{"compound": "Au4InSnSb2", "space_group": "I4/mmm", "method": "HSE06", "density of electronic states g(E) within roughly 0.4 eV on either side of the Fermi level [states/eV per atom]": 0.410}
{"compound": "copper indium ditelluride (CuInTe₂)", "space_group": "No. 122", "system": "Lu(In), sublattice concentration 1/8", "method": "r2SCAN", "remark": "doubtful", "energy of substitution [eV]": -1.62}
{"compound": "HfGe2", "space_group": "C2/c", "system": "Sb substituting for Ge (8-fold site), 1 in 20", "method": "PBEsol", "energy of substitution [eV]": 0.74}
{"compound": "ordered Ta₀.₅Nb₂.₅In", "space_group": "No. 139", "method": "vdW-DF-cx", "remark": "doubtful: it includes the strain energy of another functional's geometry", "mixing energy relative to Ta₃In and Nb₃In in the P4/mmm structure [meV/atom]": -6.814}
{"compound": "Sn₂Si₇C", "space_group": "No. 160", "system": "(11-20) slab, 5.8 Å thick layer", "method": "LDA", "surface formation energy [J/m^2]": 1.31}
{"compound": "CoCu7Al2", "space_group": "Pm", "method": "PET-OMat-S (machine-learned potential)", "V/N [Å³ per atom]": 12.3}
{"compound": "LiAgSO₄", "space_group": "No. 82", "system": "(100) slab, 7.6 Å thick layer", "method": "HSE06", "surface formation energy [J/m^2]": 0.28}
{"compound": "barium gold antimonide BaAuSb", "space_group": "No. 194", "system": "Au(Sb)⁰, supercell size: 24 atoms, reference: pure elements", "method": "HSE06", "remark": "doubtful: it includes the strain energy of another functional's geometry", "E_form [eV]": 1.33}
{"compound": "W₂SnS₄Se₂", "space_group": "No. 1", "system": "Cl(S) (site 4 of 4), sublattice concentration 1/16", "method": "r2SCAN+rVV10", "energy of substitution [eV]": -0.07}
{"compound": "palladium copper germanide Pd₆Cu₂Ge", "space_group": "No. 189", "system": "(10-10) slab, 18.8 Å thick layer", "method": "HSE03", "density of electronic states g(E) within roughly 0.2 eV on either side of the Fermi level [states/eV per atom]": 0.304}
{"compound": "magnesium germanium nitride (MgGeN₂)", "space_group": "No. 122", "system": "S(N), sublattice concentration 1/20", "method": "PBEsol", "computed maximum gap around the Fermi energy [eV]": 2.327, "computed E_gap (HOMO-LUMO) [eV]": 0.000, "experiment": "MgGeN2 (Pna21): band gap = 4.28 eV (film, optical transmittance)"}
{"compound": "CoNi4", "space_group": "I4/m", "system": "(001) surface, 6.9 Å film", "method": "LDA", "magnetic moment [μ_B/atom]": 0.89}